[r²SCAN+U, with HSE06's ε∞] orthorhombic Gd2O6W in #19: static dielectric constant = 18.7
[r²SCAN+rVV10] orthorhombic MgGeN2 in Pna21: computed band gap = 3.34 eV; vs experiment: MgGeN2 (Pna21): band gap = 4.28 eV (film, optical transmittance)
[time-dependent r²SCAN] monoclinic CoNiS4 in #14: main peak of electron energy loss by TDDFT = 23.3 eV
[HSE06 hybrid DFT] trigonal In4Sb2Se9 in #165: computed least direct gap = 1.14 eV, density = 5.84 g/cm³, energy above competing phases = 104 meV/atom
[Boltzmann equation in the hybrid HSE06] tetragonal As2GeMg in #122: share of the lattice thermal conductivity that is tunnelling between modes at 300 K by the Boltzmann equation in HSE06 = 1.02 %, ratio of the best direction's lattice thermal conductivity to the worst's at 300 K by the Boltzmann equation in HSE06 = 1.14, lattice thermal conductivity in its worst direction at 300 K by the Boltzmann equation in HSE06 = 15.05 W/(m K), mean width of the phonons, as a share of their frequency, at 300 K by the Boltzmann equation in HSE06 = 0.61 %, mean lattice thermal conductivity in HSE06 at 300 K = 15.8 W/(m K)
[r2SCAN meta-GGA] orthorhombic La2MnO2Se2 in #36, (021) face: surface energy = 0.77 J/m²
[r²SCAN+rVV10, with independent particles] tetragonal Bi2LaRh in #129: film's extinction coefficient k at 193 nm = 1.88, film's refractive index n at 193 nm = 1.66
[HSE06+D3] trigonal Cd2STe in #156: computed least direct gap = 0.93 eV, computed band gap with spin-orbit coupling = 0.64 eV, density = 5.55 g/cm³, energy above competing phases = 53 meV/atom
[HSEsol] tetragonal Bi3O2S3 in #139: computed least direct gap = 0.77 eV, density = 7.81 g/cm³, energy above competing phases = 38 meV/atom
[r²SCAN, from the Fermi surface] IrTe2 in P-3m1: mean plasma frequency in r2SCAN = 5.06 eV; vs experiment: plasma energy = 4.84 eV (single crystal, in the basal plane, 300 K, reflectance)
[r²SCAN+U] triclinic FeMgMo3O14V in #1: density = 3.67 g/cm³, energy above competing phases = 20 meV/atom
[r2SCAN meta-GGA] cubic Al12Re in #204: volume = 16.1 Å³ per atom
[r2SCAN meta-GGA] trigonal Ba2O9Ta3 in #164: formation energy = -3.22 eV per atom
[r2SCAN meta-GGA] YZnGa in P63/mmc: magnetic moment = 0.00 μB per atom
[r2SCAN meta-GGA] defect chalcopyrite In2Se4Zn: formation energy = -0.76 eV per atom
[r²SCAN+rVV10] triclinic CsS4Sb2 in #2: lowest optical vibration at Γ = 44 cm⁻¹, highest vibration at Γ, with the longitudinal shift = 477 cm⁻¹, mean frequency of the polar vibrations = 77 cm⁻¹
[Meep, on r²SCAN+rVV10] monoclinic Cu2HgSeSnTe3 in #8: wire-grid extinction ratio at 365 nm = 25.8 dB, wire-grid transmittance at 365 nm = 66 %
[r2SCAN meta-GGA] zircon-type BNbO4: share of the positive part of the expansion at 300 K that modes with a negative Grüneisen parameter cancel, by r2SCAN = 3 %, mean linear thermal expansion at 300 K in the full quasi-harmonic approximation by r2SCAN = 3.4 10⁻⁶/K, thermal pressure coefficient from 300 to 1000 K by r2SCAN = 3.84 MPa/K
[Boltzmann equation in r²SCAN] ZnSeO3 in Pnma: share of the lattice thermal conductivity that is tunnelling between modes at 300 K by the Boltzmann equation in r2SCAN = 22.33 %, ratio of the best direction's lattice thermal conductivity to the worst's at 300 K by the Boltzmann equation in r2SCAN = 1.24, lattice thermal conductivity in its worst direction at 300 K by the Boltzmann equation in r2SCAN = 1.76 W/(m K), mean width of the phonons, as a share of their frequency, at 300 K by the Boltzmann equation in r2SCAN = 4.79 %, mean lattice thermal conductivity in r2SCAN at 300 K = 1.99 W/(m K)
[r2SCAN meta-GGA] Nb2CS MAX phase in P63/mmc: bulk modulus = 196 GPa
[r²SCAN+U] monoclinic Bi2MnNiO6 in #15: density = 8.87 g/cm³, energy above competing phases = 15 meV/atom
[r2SCAN meta-GGA] orthorhombic AlSi3Ti2 in #38: phonon-limited resistivity at 300 K along the best direction in r2SCAN = 12.99 μΩ cm
[Boltzmann equation in r²SCAN] orthorhombic Hf3NPt in #62, temperature: 300 (remark: without scattering by electrons; metallic, and in good metals electrons carry most of the heat; the lattice part leaves out scattering by electrons, so may be too high): mean lattice thermal conductivity in r2SCAN at 300 K = 3.66 W/(m K), lattice thermal conductivity in its worst direction at 300 K by the Boltzmann equation in r2SCAN = 3.04 W/(m K), ratio of the best direction's lattice thermal conductivity to the worst's at 300 K by the Boltzmann equation in r2SCAN = 1.45
[r2SCAN meta-GGA] Cs4IrO5 in I4, (112) surface (remark: may be polar): surface energy = 0.28 J/m²